We ran LDA on PuSb [P4/mmm] and found that its V/N is 24.0 Å^3/atom. In the lab, PuSb (Fm-3m) shows a volume of 30.15 Å³/atom (diffraction).
When body-centered cubic SF$_{6}$ (P = 4 GPa) is calculated with rev-vdW-DF2, the V/N is 11.8 Å^3/atom. When SF6 (C2/m) at ambient pressure is measured, the volume is 12.64 Å³/atom (diffraction).
We ran PET-OMat-S (machine-learned potential) on tetragonal Na$_{2}$SrSiSe$_{4}$ [I$\bar{4}$2m, tetragonal] and found that its V/N is 27.8 Å^3/atom.
We ran r²SCAN on orthorhombic PdNiCuIn [Pmmm, orthorhombic] and found that its V/N is 14.1 Å^3/atom.
When SbRhF6 [R-3] is calculated with HSE06, the V/N is 16.3 Å^3/atom.
When rhombohedral Ni$_{4}$Sn [R$\bar{3}$m, rhombohedral] is calculated with r²SCAN, the V/N is 13.2 Å^3/atom.
When orthorhombic FePtPd$_{14}$ [Amm2, orthorhombic] is calculated with EAM (force field), the V/N is 14.6 Å^3/atom.
We ran PBEsol on orthorhombic Fe$_{2}$AlB$_{2}$ [Cmmm, orthorhombic] and found that its V/N is 8.9 Å^3/atom. As measured, it has a volume of 9.28 Å³/atom (diffraction).
When triclinic C$_{18}$H$_{10}$F$_{2}$N$_{2}$Se$_{4}$ [P$\bar{1}$, triclinic] is calculated with rVV10, the V/N is 11.4 Å^3/atom.
When NbPtAg3Pd [Pm] (Amm2 order) is calculated with SevenNet-0 (machine-learned potential), the V/N is 16.8 Å^3/atom.
We ran PBEsol on Mo2ZnC [R3m] and found that its V/N is 12.9 Å^3/atom.
When trigonal Cs$_{3}$ClBr$_{2}$ [P$\bar{3}$m1, trigonal] is calculated with r²SCAN, the V/N is 46.9 Å^3/atom.
We ran PBEsol on cubic ordered Ba$_{0.5}$Sr$_{0.5}$Zr$_{0.5}$Ti$_{0.5}$O$_{3}$ [F$\bar{4}$3m, cubic] (uniaxial strain ε = +4.5% along [001]) and found that its V/N is 13.6 Å^3/atom.
We ran PBEsol on monoclinic PbHfSiO$_{5}$ [C2/c, monoclinic] (-0.75% biaxial strain parallel to (100)) and found that its V/N is 13.4 Å^3/atom.
When orthorhombic ordered InP$_{0.2}$As$_{0.8}$ [Imm2, orthorhombic] (+2.25% biaxial strain parallel to (100)) is calculated with PET-OMat-S (machine-learned potential), the V/N is 29.9 Å^3/atom.
When rhombohedral double perovskite Ba$_{2}$BiTaO$_{6}$ is calculated with PBEsol, the V/N is 15.6 Å^3/atom.
When rhombohedral Hf$_{2}$InN [R3m, rhombohedral] is calculated with vdW-DF2, the V/N is 18.0 Å^3/atom.
When orthorhombic CH$_{3}$Cl [Cmc2$_{1}$, orthorhombic] (P = 4.5 GPa) is calculated with r²SCAN+D3(BJ), the V/N is 9.1 Å^3/atom.
When orthorhombic Hf$_{3}$NbCN$_{3}$ [Amm2, orthorhombic] (-0.5% biaxial strain parallel to (001)) is calculated with r²SCAN, the V/N is 11.5 Å^3/atom.
We ran PET-OMat-S (machine-learned potential) on cubic RuBiO$_{3}$ [Pm$\bar{3}$m, cubic] and found that its V/N is 12.6 Å^3/atom.
When orthorhombic ZrSPo [Pnma, orthorhombic] (uniaxial strain ε = +2% along [100]) is calculated with rVV10, the V/N is 29.1 Å^3/atom.
We ran SCAN on tetragonal AuZn$_{2}$Ga [P4/mmm, tetragonal] and found that its V/N is 15.6 Å^3/atom.
When Ti6NiAs2 [P-62m] is calculated with SevenNet-l3i5 (machine-learned potential), the V/N is 15.9 Å^3/atom.
When NbPSe [P4/nmm] is calculated with HSE06, the V/N is 18.8 Å^3/atom. In the lab, NbPSe (Immm) shows a volume of 17.15 Å³/atom (diffraction).